Within the RPA on a reaction (on r2SCAN's orbitals), iron cobalt phosphide (FeCoP) (space group Pnma) (reaction: uptake_S) is found to have an energy released on reaction with solid S (RPA) of 0.73 eV per S atom. iron germanide (Fe3Ge) (space group Immm) was studied in DFT (r2SCAN), where its net magnetization equals 1.95 μB per atom. In the lab, Fe3Ge (hexagonal DO19, P63/mmc) shows a saturation moment per atom of 1.637 μB (5 K, VSM magnetometry). The (10-10) facet of bismuth indium oxide (BiInO2) (space group P63/mmc) was studied in r2SCAN+rVV10, where its workfunction equals 3.86 eV. The (10-14) facet of tungsten rhenium carbide (W2Re10C7) (space group R-3m) was studied in DFT (r2SCAN), where its specific surface energy equals 3.73 J/m2. Within r2SCAN+rVV10, tungsten sulfide (W3S7) (space group C2) is found to have a density of 6.58 g/cm³, an energy relative to competing phases of 16 meV atom⁻¹ and a cohesive energy of 5.48 eV atom⁻¹. ordered Mg0.25Hg0.75O (space group R-3m) was studied in r2SCAN+rVV10, where its net magnetization equals 0.00 μB per atom. Within hybrid DFT (HSE06), KMn2Cu2AsSe2 (space group P4mm) is found to have a calculated electronic band gap of 0.87 eV. Within DFT (r2SCAN), Y3N (space group I4/mmm) is found to have a formation energy of -0.93 eV atom⁻¹. The (310) facet of barium tantalum oxide (Ba8Ta9O27) (space group P4/mmm) was studied in DFT (r2SCAN), where its specific surface energy equals 1.27 J/m2. Within DFT (r2SCAN), zinc aluminum selenide (space group I4122) is found to have a formation energy of -0.91 eV atom⁻¹. Within DFT (r2SCAN), zinc beryllium nitride (ZnBe5N4) (space group R3m) is found to have a volume of 7.5 Å^3/atom. Within DFT (r2SCAN), CoPd5Pb2Bi2Se4 (space group Cm) is found to have a volume of 22.0 Å^3/atom. carrollite (copper cobalt sulfide) (double counting: fixed, kelvin: 600) was studied in PBEsol+DMFT at 600 K with a fixed double counting, where its smaller of the magnetic-ion shares of the valence and conduction band edge states in DMFT, taken as 0 when no gap exists or a wide band sets it equals 0.00 %. Within DFT (r2SCAN), barium zinc oxide (BaZn4O5) (space group Pmn21) is found to have a density of 6.04 g/cm³, an energy relative to competing phases of 29 meV atom⁻¹ and a cohesive energy of 4.07 eV atom⁻¹. Within r2SCAN+U+rVV10, Fe3TeI5 (space group Cm) is found to have a density of 5.14 g/cm³ and an energy relative to competing phases of 125 meV atom⁻¹. Within DFT (r2SCAN), the (101) surface of α-MoSi2 (space group I4/mmm) is found to have a specific surface energy of 2.34 J/m2. InGaSe3 (space group Cc) was studied in r2SCAN+rVV10, where its volume equals 26.4 Å^3/atom. Within DFT (r2SCAN), the (001) facet of Cs-Mg-In-Sn compound Cs3MgInSn3 (space group Pnma) is found to have a specific surface energy of 0.23 J/m2. NaSmS2 (space group R-3m) was studied in DFT (r2SCAN) (remark: 4f moments left out), where its net magnetization equals 0.00 μB per atom. Ga2CrO5 (space group P-1) was studied in r2SCAN+U (remark: the magnetic order is undecided), where its net magnetization equals 0.25 μB per atom. Zn5N3 (space group R-3) was studied in DFT (r2SCAN), where its volume equals 12.0 Å^3/atom. titanium iridium phosphide (TiIrP) (space group F-43m) was studied in DFT (r2SCAN), where its density equals 9.38 g/cm³, its energy relative to competing phases equals 68 meV atom⁻¹ and its cohesive energy equals 6.12 eV atom⁻¹. Within r2SCAN+rVV10, the (201) facet of Tc2SBr2Cl4 (space group C2/m) is found to have a specific surface energy of 0.14 J/m2. Within DFT (r2SCAN), the (001) surface of ScAsO4 (space group I41/a) is found to have a specific surface energy of 0.78 J/m2. Within DFT (r2SCAN), AgCo3Ru4O12 (space group Im-3) is found to have a bulk elastic modulus of 238 GPa. titanium carbide (Ti4C) (space group Cmmm) was studied in DFT (r2SCAN), where its net magnetization equals 0.00 μB per atom. Within DFT (r2SCAN), aluminum ruthenium oxide (AlRuO3) (space group I4/mmm) is found to have a density of 5.56 g/cm³, an energy relative to competing phases of 304 meV atom⁻¹ and a cohesive energy of 5.57 eV atom⁻¹. Sr4Mn2NCl9 (space group I-42m) was studied in r2SCAN+U+rVV10, where its calculated Eg^dir equals 1.22 eV. Within DFT (PBEsol), the (111) facet of Ti-Ni-Zn compound Ti3Ni8Zn5 (space group Pm-3m) (without spin polarization) is found to have a specific surface energy of 2.15 J/m2. Within r2SCAN+rVV10, FeTiAsSe2 (space group P21/m) is found to have a formation energy of -0.67 eV atom⁻¹. GaMoSbSe5 (space group P3) was studied in r2SCAN+rVV10, where its net magnetization equals 0.00 μB per atom. Within DFT (r2SCAN), Mn2CuGa (space group P4/mmm) is found to have a calculated electronic band gap of 0.00 eV.